{"formula": "PbB4O7", "sg": "Pmn21", "xc": "r²SCAN", "static dielectric constant": 16.1}
{"formula": "MgCo2S4", "sg": "Fd-3m", "xc": "r²SCAN", "static dielectric constant": 12.0}
{"formula": "RhZnY2O6", "sg": "P2_1/c", "xc": "PBEsol+U", "static dielectric constant": 23.1}
{"formula": "AgB3O5", "sg": "Pna21", "xc": "r²SCAN", "static dielectric constant": 7.5}
{"formula": "AgCsBr2", "sg": "Cmcm", "xc": "r2SCAN and r2SCAN+rVV10", "static dielectric constant": 7.7}
{"formula": "VNbTaO6", "sg": "P-31c", "xc": "r2SCAN+U and HSE06", "static dielectric constant": 171.0}
{"formula": "strontium hafnate", "sg": "P4/mbm", "experimental value": "SrHfO3 (orthorhombic perovskite, Pnma): static permittivity 26.2 (300 K, parallel-plate capacitance)", "xc": "r²SCAN", "static dielectric constant": 59.4}
{"formula": "PuNa5O6", "sg": "C2/m", "xc": "r2SCAN and HSE06", "static dielectric constant": 11.3}
{"formula": "4H-PbI2", "sg": "P63mc", "experimental value": "PbI2 (P-3m1): static permittivity 20.8 (at 0.5 to 1 MHz)", "xc": "r2SCAN and r2SCAN+rVV10", "static dielectric constant": 16.2}
{"formula": "HfPdSr2O6", "sg": "P2_1/c", "xc": "r²SCAN", "static dielectric constant": 21.0}
{"formula": "C16H12MnN2O4", "sg": "P-1", "xc": "r2SCAN+rVV10 and HSE06", "static dielectric constant": 4.3}
{"formula": "BiNiO(AsO4)", "sg": "P-1", "xc": "r2SCAN+U and HSE06", "static dielectric constant": 12.7}